Simulation summary

Crystal, Symmetry, System, Method, Result, measured
hexagonal CaIrO3 (calcium iridium oxide), P6322, -, r2SCAN+SOC, density of states within about 0.2 eV of the Fermi level 0.346 states/eV per atom, -
orthorhombic ZrNiSi2 (zirconium nickel silicide), Pmn21, -, HSE, density of states within about 0.2 eV of the Fermi level 0.203 states/eV per atom, -
tetragonal intermetallic TaMnPd6, P4/mmm, -, GGA-PBEsol, density of states within about 0.2 eV of the Fermi level 0.333 states/eV per atom; spin polarisation near the Fermi level 33.09 %; shear modulus (Hill average) 95.42 GPa; Young's modulus (Hill average) 248.1 GPa; elastic constant C11 347.8 GPa; elastic constant C12 103.2 GPa, -
tetragonal Fe2CoB2 (iron cobalt boride), P4/mbm, -, r²SCAN, density of states within about 0.2 eV of the Fermi level 0.484 states/eV per atom; spin polarisation near the Fermi level -45.52 %; largest spin moment on one atom 2.426 μB, -
orthorhombic Tl3GaAlSb5 (thallium gallium aluminum antimonide), Imm2, "(010) biaxial strain, ε = +0.8%", GGA-PBEsol, "density of states within about 0.2 eV of the Fermi level 0.077 states/eV per atom; energy relative to the unstrained cell 0.915 meV/atom; mean in-plane stress, positive in tension 0.570 GPa", -
Zr5N4, R-3m, at 15 GPa, HLE17, density of states within about 0.2 eV of the Fermi level 0.460 states/eV per atom, -
monoclinic intermetallic PdPt4, C2/m, under 4 GPa pressure, LDA (VWN), density of states within about 0.2 eV of the Fermi level 1.848 states/eV per atom, -
cubic MnCo2Ge (manganese cobalt germanide), Fm-3m, "(001) biaxial strain, ε = -3%", HSE, "density of states within about 0.2 eV of the Fermi level 0.358 states/eV per atom; spin polarisation near the Fermi level -5.71 %; largest spin moment on one atom 3.577 μB; energy relative to the unstrained cell 18.18 meV/atom; mean in-plane stress, positive in tension -8.454 GPa", "unstrained MnCo2Ge (Fm-3m): ordered moment = 3.25 μB (for Mn, XMCD)"
tetragonal LaCo2B2 (lanthanum cobalt boride), I4/mmm, "ε_[001] = -1.5%, uniaxial", GGA-PBEsol, "density of states within about 0.2 eV of the Fermi level 0.425 states/eV per atom; energy relative to the unstrained cell 1.425 meV/atom; uniaxial stress, positive in tension -2.441 GPa", -
orthorhombic intermetallic CeGa, Cmcm, -, r2SCAN+SOC, "density of states within about 0.2 eV of the Fermi level 1.265 states/eV per atom; largest spin moment on one atom 0.917 μB; largest orbital moment on one atom, in size 0.189 μB", -
hexagonal intermetallic HfCuIn, P-62m, "(0001) biaxial strain, ε = +0.5%", r2SCAN-L, "density of states within about 0.2 eV of the Fermi level 0.358 states/eV per atom; energy relative to the unstrained cell 0.388 meV/atom; mean in-plane stress, positive in tension 0.812 GPa", -
tetragonal V2N (vanadium nitride), I41/amd, -, HSE, density of states within about 0.2 eV of the Fermi level 0.632 states/eV per atom, -